DFT results

With DFT (r2SCAN), we obtain for tetragonal titanium vanadium chromium carbide (TiVCrC) (No. 129) a net moment of 0.0 μB/atom.
Calculations on monoclinic potassium iron selenide (KFeSe2) (No. 15) with DFT (r2SCAN) yield a shear modulus of 11 GPa and a Young's modulus of 30 GPa.
With r2SCAN+rVV10, we obtain for Zr2AlSb2 (P21) an energy of formation of -0.5 eV/atom.
With DFT (r2SCAN), we obtain for monoclinic silver aluminum oxide (AgAl3O5) (No. 14) a density of 4.95 g/cm³, an energy above competing phases of 35 meV/atom and a cohesive energy of 5.87 eV/atom.
With DFT (r2SCAN), we obtain for tetragonal intermetallic Fe5Pd (No. 123) (remark: the magnetic order is undecided) a largest atomic moment of 3.14 μB, a magnetisation of 2.25 T, a size of the spin polarisation at Fermi level of 61 % and a lead of parallel spins over the best other order of 4 meV per magnetic atom.
With DFT (r2SCAN), we obtain for trirutile MgSb2O6 a volume of 11 Å³/atom. When it is measured, the volume is 10.97 Å³/atom (diffraction).
Calculations on tetragonal Hf3SiO8 (No. 121) with DFT (r2SCAN) yield a volume of 11 Å³/atom.
Calculations on orthorhombic cobalt silicide (CoSi) (No. 62) with DFT (r2SCAN) yield a shear modulus of 135 GPa and a Young's modulus of 329 GPa.
With r2SCAN+U, we obtain for monoclinic copper chromium oxide (Cu2CrO5) (No. 15) a volume of 11 Å³/atom.
With G₀W₀@r2SCAN, we obtain for trigonal aluminum vanadium oxide (AlVO4) (No. 152) a theoretical excess of the least direct gap over the band gap by G0W0, before the exciton of 0.00 eV.
Calculations on rhombohedral YInTeSe (No. 160) with rev-vdW-DF2 yield an energy of formation of -1.2 eV/atom.
Calculations on tetragonal iron palladium zinc arsenide (FePd2ZnAs) (No. 129) with DFT (r2SCAN) yield a volume of 15 Å³/atom.
With r2SCAN+rVV10, we obtain for rhombohedral manganese iron antimonide (Mn4Fe3Sb3) (No. 160) a theoretical band gap of 0.0 eV.
With DFT (r2SCAN), we obtain for the (11-21) surface of hexagonal zirconium oxide (Zr3O) (No. 193) a surface energy of 1.8 J/m2.
Calculations on Ag3Sn6As (P21/m) (no spin) with DFT (r2SCAN) yield a density of 6.49 g/cm³, a cohesive energy of 3.06 eV/atom and a states at Fermi level of 0.164 per eV per atom.
With DFT (r2SCAN), we obtain for monoclinic Cu2CdGeSe2S2 (No. 5) a volume of 21 Å³/atom.